{"compound": "corundum-type O3Ti2", "system": "+1.5% [0001] uniaxial strain", "measured": "unstrained O3Ti2 (R-3c): volume = 10.44 Å³/atom (diffraction)", "method": "DFT-PBEsol", "average volume per atom [Å³/atom]": 10.3}
{"compound": "trigonal HgS6Zn5", "space_group": "P3m1, No. 156", "system": "constrained to the Cd5HgS6 lattice", "method": "DFT-PBEsol", "average nearest-neighbor distance [Å]": 2.483, "mean distance d_avg of the 4 nearest atoms from the Zn site [Å]": 2.504}
{"compound": "Fe3PtNi3", "space_group": "R3m", "system": "-2.4% biaxial strain in the (0001) plane", "method": "PET-OMat-S (machine-learned potential)", "elastic strain energy [meV atom⁻¹]": 8.659, "mean biaxial stress (tension positive) [GPa]": -7.534}
{"compound": "SnZn3O4", "space_group": "Imm2", "method": "DFT-PBEsol", "formation energy per atom [eV atom⁻¹]": -1.24}
{"compound": "orthorhombic Si2TaV", "space_group": "Pmmm, No. 47", "system": "under an applied pressure of 5 GPa", "method": "DFT (LDA)", "longest center-to-vertex distance in the V coordination polyhedron [Å]": 2.865, "volumetric strain [%]": -2.500}
{"compound": "hcp Co", "space_group": "P63/mmc", "system": "-0.8% biaxial strain in the (0001) plane", "measured": "unstrained Co (P63/mmc): a = 2.507, c = 4.069 Å (X-ray diffraction); unstrained Co (hexagonal, P63/mmc): density = 8.9 g/cm³ (298 K)", "method": "DFT-PBEsol", "a [Å]": 2.435, "unit-cell parameter c [Å]": 3.989, "crystal density [g/cm³]": 9.556, "average nearest-neighbor distance [Å]": 2.435, "shortest Co nearest-neighbour distance [Å]": 2.435, "longest center-to-vertex distance in the Co coordination polyhedron [Å]": 2.440}
{"compound": "hexagonal MnSe", "space_group": "P63/mmc, No. 194", "system": "+1% [0001] uniaxial strain", "measured": "unstrained MnSe (P63mc): volume = 24.70 Å³/atom (diffraction)", "method": "DFT (r2SCAN)", "average volume per atom [Å³/atom]": 19.8}
{"compound": "HfO2", "space_group": "Pca21", "system": "+3% uniaxial strain along [100], other dimensions held", "method": "CHGNet 0.3.0+D3(BJ) (machine-learned potential)", "elastic strain energy [meV atom⁻¹]": 7.576, "σ_uniaxial (tensile > 0) [GPa]": 6.254}
{"compound": "orthorhombic MoTi", "space_group": "Cmmm, No. 65", "system": "+3.6% [100]/[010] shear strain", "method": "rSCAN", "N(E) within ~0.2 eV of EF [states/eV per atom]": 1.107, "average band velocity magnitude at EF [10⁵ m/s]": 4.630, "elastic strain energy [meV atom⁻¹]": 3.076, "shear stress [GPa]": 1.775}
{"compound": "Zr2Rh4AlBi", "space_group": "R-3m", "method": "PET-OMAD-S (machine-learned potential)", "frequency of the lowest Γ-point optical mode (negative values denote imaginary frequencies) [1/cm]": 63.97}
{"compound": "hexagonal Ir2Si", "space_group": "P63/mmc, No. 194", "method": "DFT-PBEsol", "average volume per atom [Å³/atom]": 13.5}
{"compound": "cubic In2Pt", "space_group": "Fm-3m, No. 225", "method": "revPBE+SOC", "N(E) within ~0.2 eV of EF [states/eV per atom]": 0.396, "average band velocity magnitude at EF [10⁵ m/s]": 10.52}
{"compound": "SnReSe4", "space_group": "P-3m1", "system": "at 1 GPa", "method": "DFT (LDA)", "magnetic moment [μ_B/atom]": 0.14}
{"compound": "α′-CoFe", "measured": "ordered moment = 3 μB (B2, for Fe, ordered alloy, approximate value, polarised neutron diffraction)", "method": "DFT-PBE", "N(E) within ~0.2 eV of EF [states/eV per atom]": 0.724, "electron spin polarization in an energy window around EF [%]": -56.41, "maximum local spin moment [Bohr magnetons]": 2.742}
{"compound": "rhombohedral O3Te", "space_group": "R-3c, No. 167", "system": "+3.38% [0001]/[11-20] shear strain", "measured": "unstrained O3Te (VF3-type rhombohedral (phase I, beta-O3Te), R-3c): band gap = 3.25 eV (powder)", "method": "HSE06+D3(BJ)", "calculated Eg [eV]": 2.69}
{"compound": "In4AlP5", "space_group": "Cm", "method": "PET-OMAD-S (machine-learned potential)", "remark": "without LO-TO splitting", "ω_max(Γ) [1/cm]": 406}
{"compound": "GeSb2S2Te2", "space_group": "R3m", "system": "+3% biaxial strain in the (0001) plane, other dimensions held", "method": "DFT (LDA)", "calculated Eg^dir [eV]": 0.489}
{"compound": "tetragonal HfO6Sr2Zr", "space_group": "I4/m, No. 87", "method": "PBE0", "calculated Eg^dir [eV]": 6.298}
{"compound": "Nb2MnFe", "space_group": "P4/mmm", "method": "PET-OMat-S (machine-learned potential)", "bulk modulus B0 [GPa]": 187}
{"compound": "Cu6GaPb", "space_group": "Pmm2", "method": "LDA (VWN)", "N(E) within ~0.2 eV of EF [states/eV per atom]": 0.290}
{"compound": "orthorhombic GeMgO2", "space_group": "Cmc21, No. 36", "system": "+1.5% [010] uniaxial strain", "method": "r2SCAN+rVV10", "calculated Eg^dir [eV]": 2.810}
{"compound": "cubic In4NP3", "space_group": "P-43m, No. 215", "method": "DFT-PBEsol", "average volume per atom [Å³/atom]": 22.6}
{"compound": "rhombohedral C4NbTa2Ti", "space_group": "R3m, No. 160", "method": "PET-MAD-S 1.6 (machine-learned potential)", "frequency of the lowest Γ-point optical mode (negative values denote imaginary frequencies) [1/cm]": 85.22}
{"compound": "trigonal S3SeSnW", "space_group": "P3m1, No. 156", "system": "biaxial ε∥ = -1%, (0001) plane", "method": "PBE+D3(BJ)", "calculated Eg [eV]": 0.00}
{"compound": "trigonal Hg8SSe4Te3", "space_group": "P3m1, No. 156", "method": "DFT-PBE", "formation energy per atom [eV atom⁻¹]": -0.15}
{"compound": "tetragonal S2TeZn3", "space_group": "I-4m2, No. 119", "method": "PET-OMAD-S (machine-learned potential)", "remark": "without LO-TO splitting", "ω_max(Γ) [1/cm]": 300}
{"compound": "TiNiSi", "space_group": "F-43m", "method": "SevenNet-0+D3(BJ) (machine-learned potential)", "bulk modulus B0 [GPa]": 162}
{"compound": "CsCrFe4O7", "space_group": "Cmc21", "method": "PBE+U", "a [Å]": 6.196, "cell length b [Å]": 10.96, "unit-cell parameter c [Å]": 10.14}
{"compound": "monoclinic NbO4Ta", "space_group": "P21/c, No. 14", "system": "biaxial ε∥ = +1.2%, (100) plane", "method": "DFT-PBEsol", "average volume per atom [Å³/atom]": 11.8}
{"compound": "AuInCr4Te8", "space_group": "F-43m", "method": "DFT (LDA)", "magnetic moment [μ_B/atom]": 0.84}
{"compound": "rhombohedral AlH6La", "space_group": "R-3m, No. 166", "system": "biaxial ε∥ = -0.5%, (0001) plane", "method": "MACE-MPA-0+D3(BJ) (machine-learned potential)", "remark": "without LO-TO splitting", "ω_max(Γ) [1/cm]": 1672}
{"compound": "rock-salt FK", "system": "(111)-plane biaxial strain: +3.6%, cell clamped out of plane", "method": "DFT-PBE", "elastic strain energy [meV atom⁻¹]": 8.395, "mean biaxial stress (tension positive) [GPa]": 2.077}